Calculated properties

1. VCu (space group Pm-3m): r²SCAN+rVV10 formation energy 0.29 eV atom⁻¹
2. Ga₄NAs₃ (space group Cm, #8), [010], [100] shear strain component = +0.75%: GFN1-xTB (tight binding) E(ε) − E(0) 0.093 meV atom⁻¹, stress in shear 0.192 GPa
3. MgGa₂Te₄ (space group I422, #97), under 4 GPa: r²SCAN a-axis length 7.637 Å, cell length c 6.512 Å, ρ 5.895 g cm⁻³, average nearest-neighbor distance 2.696 Å, min. Te–1NN distance 2.608 Å, longest Te–neighbour distance in the first coordination sphere 2.608 Å
4. SnIr₃O₈ (space group Immm, #71): MACE-MPA-0 (machine-learned potential) bulk modulus 219 GPa
5. Hf₄SnS₉Se (space group P3m1, #156), under 4 GPa: TASK computed bandgap energy 1.11 eV
6. wolfram (W): SCAN+rVV10 computed bandgap energy 0.00 eV [experiment: band gap = 0 eV (a metal, no gap)]
7. Pd₉NiAg₂ (space group P4/mmm, #123), (001)-plane biaxial strain: -2%: PBEsol+SOC N(E) within ~0.4 eV of E_F 1.254 states/eV per atom, largest magnitude of the atomic orbital moment μ_L 0.087 Bohr magnetons
8. PdTe2 (space group P-3m1), -1.5% biaxial strain in the (10-10) plane: PET-OMat-S (machine-learned potential) atomic volume 24.9 Å³ per atom [experiment: unstrained PdTe2 (P-3m1): volume = 23.90 Å³/atom (113 K, diffraction)]
9. Ru₄Pd₄Ni (space group I4/mmm, #139), uniaxial strain ε = +1% along [001]: GGA-PBEsol atomic volume 13.7 Å³ per atom
10. K₃SeO₄F (space group I4/mcm, #140): DFT-LDA atomic volume 15.6 Å³ per atom
11. InZnSb (space group R3m, #160): r²SCAN (remark: doubtful: the gap is so narrow that the bands may be crossed or inverted) computed bandgap energy 0.10 eV
12. MnCoPd₂Ni₂ (space group P2/m, #10), uniaxial strain ε = +0.75% along [010]: GGA-PBEsol a-axis length 4.382 Å, unit cell dimension b 2.671 Å, cell length c 6.321 Å, ρ 9.986 g cm⁻³, average nearest-neighbor distance 2.520 Å, min. Ni–1NN distance 2.495 Å